{"compound": "CsZnScS3", "space_group": "Cmcm, no. 63", "method": "hybrid DFT (HSE06)", "calculated direct gap Eg^dir [eV]": 3.24}
{"compound": "Na3AlAs2", "space_group": "Ibam, no. 72", "method": "hybrid DFT (HSE06)", "calculated direct gap Eg^dir [eV]": 1.75}
{"compound": "MnMoTeO6", "space_group": "P21212, no. 18", "method": "hybrid DFT (HSE06)", "calculated direct gap Eg^dir [eV]": 3.19}
{"compound": "Ca2Cd2P2Te", "space_group": "R-3m, no. 166", "method": "hybrid DFT (HSE06)", "calculated direct gap Eg^dir [eV]": 1.81}
{"compound": "CoMnFe2O6", "space_group": "R3, no. 146", "method": "r2SCAN+U", "calculated direct gap Eg^dir [eV]": 1.46}
{"compound": "Cs2GeClF5", "space_group": "I4mm, no. 107", "method": "hybrid DFT (HSE06)", "calculated direct gap Eg^dir [eV]": 6.46}
{"compound": "CaPbF6", "space_group": "Fm-3m, no. 225", "method": "hybrid DFT (HSE06)", "calculated direct gap Eg^dir [eV]": 6.12, "ρ [g/cm^3]": 3.73, "E_compound − E_competing phases [meV/atom]": -62}
{"compound": "NbI3F2", "space_group": "P21/m, no. 11", "method": "hybrid DFT (HSE06)", "calculated direct gap Eg^dir [eV]": 1.61}
{"compound": "nitronium nitrate (N2O5)", "space_group": "P63/mmc", "method": "hybrid DFT (HSE06)", "calculated direct gap Eg^dir [eV]": 3.32}
{"compound": "K4ZnAs2", "space_group": "R-3m, no. 166", "method": "hybrid DFT (HSE06)", "calculated direct gap Eg^dir [eV]": 1.49}
{"compound": "BaCu2Te2", "space_group": "Pnma, no. 62", "method": "DFT (r2SCAN)", "calculated direct gap Eg^dir [eV]": 0.81}
{"compound": "LiTlCd2O4", "space_group": "Cm, no. 8", "method": "DFT (r2SCAN)", "calculated direct gap Eg^dir [eV]": 0.60}
{"compound": "NaBaP", "space_group": "P-62m", "method": "LAK", "calculated direct gap Eg^dir [eV]": 1.49}
{"compound": "β-BaZr(PO4)2", "method": "hybrid DFT (HSE06)", "calculated direct gap Eg^dir [eV]": 5.76}
{"compound": "KMo2F6", "space_group": "I-4m2, no. 119", "method": "r2SCAN+U", "calculated direct gap Eg^dir [eV]": 3.19}
{"compound": "S3O4Cl4", "space_group": "P1", "method": "r2SCAN+D3", "calculated direct gap Eg^dir [eV]": 3.04}
{"compound": "Mn(CN)2", "space_group": "P-43m", "method": "hybrid DFT (HSE06)", "calculated direct gap Eg^dir [eV]": 5.14}
{"compound": "K3BCl6", "space_group": "C2/m", "method": "hybrid DFT (HSE06)", "calculated direct gap Eg^dir [eV]": 4.20}
{"compound": "K2InH2(BH4)", "space_group": "P-1, no. 2", "method": "r2SCANh", "calculated direct gap Eg^dir [eV]": 1.89, "ρ [g/cm^3]": 2.08, "E_compound − E_competing phases [meV/atom]": 24}
{"compound": "NaF", "space_group": "R3m", "method": "hybrid DFT (HSE06)", "calculated direct gap Eg^dir [eV]": 8.34, "ρ [g/cm^3]": 2.79, "E_compound − E_competing phases [meV/atom]": 13, "measured": "NaF (NaCl structure, Fm-3m): band gap = 11.6 eV; NaF (villiaumite, cubic, Fm-3m): density = 2.79 g/cm³"}
{"compound": "Li8Sb2Se", "space_group": "I4/mmm, no. 139", "method": "hybrid DFT (HSE06)", "calculated direct gap Eg^dir [eV]": 2.10}
{"compound": "CsLiH2", "space_group": "P4/nmm", "method": "DFT (PBE)", "calculated direct gap Eg^dir [eV]": 3.05}
{"compound": "InThSe3", "space_group": "P-3m1", "method": "hybrid DFT (HSE06)", "calculated direct gap Eg^dir [eV]": 1.23}
{"compound": "SbSiI7", "space_group": "P63", "method": "hybrid DFT (HSE06)", "calculated direct gap Eg^dir [eV]": 2.91}
{"compound": "NaBeP", "space_group": "P4/nmm", "method": "LAK", "calculated direct gap Eg^dir [eV]": 2.38}
{"compound": "P2S8", "space_group": "C2/c", "method": "r2SCAN+D4", "calculated direct gap Eg^dir [eV]": 1.97}
{"compound": "MoPtAl6", "space_group": "Pmn21, no. 31", "method": "DFT (r2SCAN)", "calculated direct gap Eg^dir [eV]": 0.77}
{"compound": "RbCuO", "space_group": "I4/mmm, no. 139", "method": "hybrid DFT (HSE06)", "calculated direct gap Eg^dir [eV]": 2.74}
{"compound": "α-CuInSe2", "method": "HSEsol", "calculated direct gap Eg^dir [eV]": 0.80, "ρ [g/cm^3]": 5.83, "E_compound − E_competing phases [meV/atom]": -71, "measured": "band gap = 1.04 eV (chalcopyrite, single crystal, 300 K, spectroscopic ellipsometry), density = 5.89 g/cm³ (chalcopyrite)"}
{"compound": "Rb3Co2O5", "space_group": "Cm, no. 8", "method": "r2SCAN+U", "calculated direct gap Eg^dir [eV]": 1.65}
{"compound": "LiLa2NbO6", "space_group": "P21/c", "method": "hybrid DFT (HSE06)", "calculated direct gap Eg^dir [eV]": 5.23, "ρ [g/cm^3]": 6.11, "E_compound − E_competing phases [meV/atom]": 12}
{"compound": "MgNiO2", "space_group": "P4/mmm", "method": "r2SCAN+rVV10", "calculated direct gap Eg^dir [eV]": 2.49}